Q: What does HSE06 give for Cd2PbK2Te4 [C2/m, no. 12]?
A: The shortest Pb nearest-neighbour distance is 3.267 angstrom and the largest Pb–ligand distance in the first coordination shell is 3.798 angstrom.

Q: What does PBEsol give for YCaSe2 [R-3m, no. 166] (ε_biax = +3% in the (0001) plane)?
A: The 589 nm reflectivity is 8.414 %, the refractive index at 589 nm is 1.639, the 589 nm extinction coefficient is 0.441, the refractive index at 193 nm is 1.998 and the 193 nm extinction coefficient is 2.034.

Task: estimate the PBEsol result for ZnBa3P2O [P4/mmm, no. 123].
Answer: lowest zone-center optical phonon frequency (negative if imaginary) -126.0 cm-1

Task: estimate the LDA result for InCoRe [I4mm, no. 107] (keeping the MnCoIn lattice).
Answer: theoretical electronic band gap 0.0 eV

Q: What does HSEsol give for TiRuBi2O6 [R-3m, no. 166] (pressure: 3 GPa)?
A: The theoretical Eg^dir is 0.638 eV.

Q: What does AM05 give for chalcopyrite CuBSe2?
A: The CBM effective mass is 0.42 m₀.

Q: What does PET-OMat-S (machine-learned potential) give for Al12MoNb2 [Cm, no. 8]?
A: The volume is 17 Å^3/atom.

Task: estimate the LDA result for Cu3GeS4 [Pmn21, no. 31].
Answer: theoretical electronic band gap 0.0 eV

Task: estimate the GW (G0W0 from r²SCAN) result for Cr2Se2ClI [Pmm2, no. 25] (ε_biax = +1% in the (001) plane).
Answer: theoretical electronic band gap 1.5 eV

Q: What does r²SCAN give for GaAl2InSb3As [Pm, no. 6] (ε_biax = +2% in the (001) plane)?
A: The volume is 30 Å^3/atom.

Q: What does r²SCAN give for ZnSnPb2S4 [Pm, no. 6]?
A: The ΔHf is -0.6 eV/atom.

Q: What does HSE06 give for Al6N2P3As [P3m1, no. 156] (pressure: 8 GPa)?
A: The theoretical Eg^dir is 0.279 eV.

Experimentally, HfTe5 (Cmcm) has a = 3.964, b = 14.443, c = 13.684 Å (10 K, powder diffraction, on the paper's own axes).
Task: estimate the r²SCAN+D3(BJ) result for hafnium pentatelluride (HfTe5) [Cmcm, no. 63] (uniaxially strained by -4.5% along [100]) (remark: doubtful).
Answer: length of lattice vector b 14.80 angstrom and largest Hf–ligand distance in the first coordination shell 2.971 angstrom

Q: What does r²SCAN give for AlIrZrCa [F-43m, no. 216] (remark: doubtful)?
A: The direction-averaged hole mass mh (harmonic mean) is 0.716 m₀.

Q: What does r²SCAN give for Nb2La2O7 [C2/m, no. 12]?
A: The volume is 17 Å^3/atom.

Task: estimate the PBEsol result for Nb2Na2Se3S [P3m1, no. 156].
Answer: ΔHf -1.1 eV/atom

Task: estimate the HSE06 result for Al3CuPr [I4mm, no. 107] (keeping the PrAgAl3 lattice).
Answer: theoretical electronic band gap 0.0 eV

Task: estimate the mBEEF result for RhFe3Hf4 [Pmmm, no. 47] (remark: doubtful: it includes the strain energy of another functional's geometry).
Answer: ΔHf -0.5 eV/atom

Task: estimate the PBEsol result for Cd2SnCaO4 [P1, no. 1].
Answer: configurational energy (Pmm2 ordering taken as zero) -20.61 meV/atom

Q: What does HSE06 give for Ba2ScBiO6 [Fm-3m]?
A: The theoretical Eg^dir is 3.655 eV.

As measured, AlSb (cubic, F-43m) has a formation enthalpy of -50.2 kJ/mol, or -0.26 eV/atom (298 K).
Task: estimate the LDA result for wurtzite aluminum antimonide.
Answer: ΔHf -0.2 eV/atom

Task: estimate the PBEsol result for Hg6Pb2Se4Te3S [Fmm2, no. 42].
Answer: volume 33 Å^3/atom

Task: estimate the PET-MAD-S 1.6 (machine-learned potential) result for Ge6Se5Te [C2/m, no. 12] (remark: without LO-TO splitting).
Answer: highest Γ-point phonon frequency 210 cm-1

Task: estimate the r²SCAN result for Pd5Ag2As [I4/mmm].
Answer: unit-cell edge length a 4.211 angstrom, c 14.11 angstrom, ρ 10.92 g/cc, nearest-neighbor distance averaged over all atoms 2.701 angstrom, shortest As nearest-neighbour distance 2.661 angstrom and largest As–ligand distance in the first coordination shell 2.978 angstrom

Q: What does r²SCAN give for tetragonal RuTa (uniaxially strained by -0.75% along [001])?
A: The mean density of states in a window of roughly ±0.2 eV centred on EF is 0.929 states/eV per atom, the mean magnitude of the group velocity on the Fermi surface is 5.038 10⁵ m/s, the E_strain is 0.770 meV/atom and the uniaxial stress (tension positive) is -1.806 GPa.

Task: estimate the r²SCAN result for Ni3CoTi4 [Cm, no. 8].
Answer: ΔHf -0.4 eV/atom

Task: estimate the HISS result for Ni6PtPd3 [Pm, no. 6] (Pm-ordered, unlike-pair fraction 54%).
Answer: theoretical electronic band gap 0.0 eV

Q: What does LDA give for Zn5CdSe4Te2 [P31m, no. 157] (ε_biax = +0.8% in the (0001) plane)?
A: The CBM effective mass is 0.08 m₀.

Q: What does PET-OMat-S (machine-learned potential) give for MgCa3 [Cmcm, no. 63] (uniaxially strained by -0.75% along [001])?
A: The volume is 37 Å^3/atom.

Task: estimate the WC result for magnesium zirconate (MgZrO3) [P4mm, no. 99] (keeping the MgTiO3 lattice) (remark: doubtful).
Answer: direction-averaged hole mass mh (harmonic mean) 1.362 m₀

Task: estimate the r²SCAN+rVV10 result for Hf2TaMoS8 [P3m1].
Answer: ΔHf -1.4 eV/atom

In the lab, InN (P63mc) shows a volume of 15.39 Å³/atom (diffraction).
Q: What does PBEsol give for indium(III) nitride (InN) [R3m, no. 160]?
A: The volume is 16 Å^3/atom.